First-principles data

galena (PbS) (space group Fm-3m, No. 225), initial space group R3m by PW91 -> calculated VBM–CBM gap 0.31 eV; vs expt.: band gap = 0.41 eV (bulk)
orthorhombic YSc$_{2}$AlN$_{4}$ (space group Cccm, No. 66) by r2SCAN0 -> calculated VBM–CBM gap 2.52 eV
double perovskite Ca$_{2}$TiSiO$_{6}$, +4.5% (001) biaxial strain by r2SCANh -> calculated VBM–CBM gap 3.43 eV
pyrargyrite Ag3SbS3 (space group R3c) by PBE+D3(BJ) -> calculated VBM–CBM gap 0.46 eV; vs expt.: band gap = 1.84 eV (pyrargyrite, powder, diffuse reflectance spectroscopy)
Be3MgO4 (space group I-42m) by PBE0 -> calculated VBM–CBM gap 8.46 eV
rhombohedral Ge$_{3}$Si$_{3}$N$_{8}$ (space group R3, No. 146) by RPBE -> calculated VBM–CBM gap 2.91 eV
CdSnPbBr6 (space group P312), at 8 GPa by HSE06@PBE -> calculated VBM–CBM gap 1.66 eV
trigonal Hg$_{5}$Zn$_{3}$S$_{7}$Se (space group P3m1, No. 156), -1.5% biaxial strain parallel to (11-20), zero out-of-plane strain by DFT-PBE -> calculated VBM–CBM gap 0.00 eV
monoclinic Hf$_{3}$Si$_{3}$N$_{8}$ (space group C2, No. 5), at a pressure of 5 GPa by HSE06@PBE -> calculated VBM–CBM gap 2.99 eV
Hf2Si3C5 (space group P3m1) by HSE06@PBE -> calculated VBM–CBM gap 2.01 eV
trigonal LaAgOS (space group P3m1, No. 156) by DFT-HSE06 -> calculated VBM–CBM gap 1.07 eV
rhombohedral La$_{2}$TiBiO$_{6}$ (space group R3, No. 146), at a pressure of 2 GPa by DFT-PBEsol -> calculated VBM–CBM gap 0.18 eV
ilmenite-type MnSnO$_{3}$, -1.5% (0001) biaxial strain by DFT-HSE06 -> calculated VBM–CBM gap 2.22 eV
monoclinic Ga$_{7}$AlN$_{8}$ (space group Cm, No. 8) by DFT-PBEsol -> calculated VBM–CBM gap 2.14 eV
monoclinic Fe$_{2}$Co$_{3}$PtNi$_{6}$ (space group Pm, No. 6), +1% (010) biaxial strain by optB88-vdW -> calculated VBM–CBM gap 0.00 eV
Y2O2Te (space group I4/mmm), +2% biaxial strain in the (001) plane by DFT-PBEsol -> calculated VBM–CBM gap 1.01 eV